Calculated properties

When AuZn (Pm-3m) at ambient pressure is measured, the volume is 15.48 Å³/atom (diffraction). With GGA-PBE, we obtain for B2 AuZn (Pm-3m) (at 4 GPa) a mean atomic volume of 15.6 Å3/atom.
Calculations on GaY2As3 (P-6m2) with PET-MAD-S 1.6 (machine-learned potential) yield a mean atomic volume of 23.4 Å3/atom.
Calculations on MoEuB3 (P21/m) with PBE+U yield a mean atomic volume of 12.0 Å3/atom.
Calculations on ZrAu2SrSe4 (Imm2) with PET-OMAD-S (machine-learned potential) yield a mean atomic volume of 26.2 Å3/atom.
Calculations on TaCrMo2N4 (P-6m2) with PET-OMat-S (machine-learned potential) yield a mean atomic volume of 9.9 Å3/atom.
As measured, Si3N4 (P63/m) has a volume of 10.42 Å³/atom (diffraction). Calculations on gamma-Si3N4 (Fd-3m) with AM05 yield a mean atomic volume of 8.3 Å3/atom.
With GGA-PBE, we obtain for InAlAsBi (R3m) a mean atomic volume of 31.3 Å3/atom.
Calculations on ReMoTe4 (P-6m2) with rVV10 yield a mean atomic volume of 26.8 Å3/atom.
Calculations on ordered NiGe0.25Si0.75 (R3) (under biaxial strain of +1% in the (0001) plane) with SevenNet-l3i5 (machine-learned potential) yield a mean atomic volume of 11.9 Å3/atom.
With GGA-PBEsol, we obtain for Ni3PtGe2Si2 (Pm) (+1% strain applied along the [010] axis) a mean atomic volume of 13.3 Å3/atom.
With GGA-PBEsol, we obtain for TiCaBaO4 (I4mm) (under biaxial strain of -0.8% in the (100) plane) a mean atomic volume of 13.7 Å3/atom.
In experiments on unstrained MnSb2S4 (Pnma), the volume is 22.45 Å³/atom (diffraction). With rev-vdW-DF2, we obtain for monoclinic MnSb2S4 (under biaxial strain of -0.75% in the (001) plane) a mean atomic volume of 22.5 Å3/atom.
Calculations on Cs2Pb2Cl3Br3 (P-4m2) with GGA-PBE yield a mean atomic volume of 40.6 Å3/atom.
With PET-MAD-S 1.6 (machine-learned potential), we obtain for ZnCdSeTe (Pmm2) (under biaxial strain of +1% in the (001) plane) a mean atomic volume of 28.8 Å3/atom.
Calculations on Co5Ru (P-3m1) with GGA-PBE yield a mean atomic volume of 11.5 Å3/atom.
Calculations on Sn3S5Se (P3m1) with PET-OMAD-S+D3(BJ) (machine-learned potential) yield a mean atomic volume of 21.4 Å3/atom.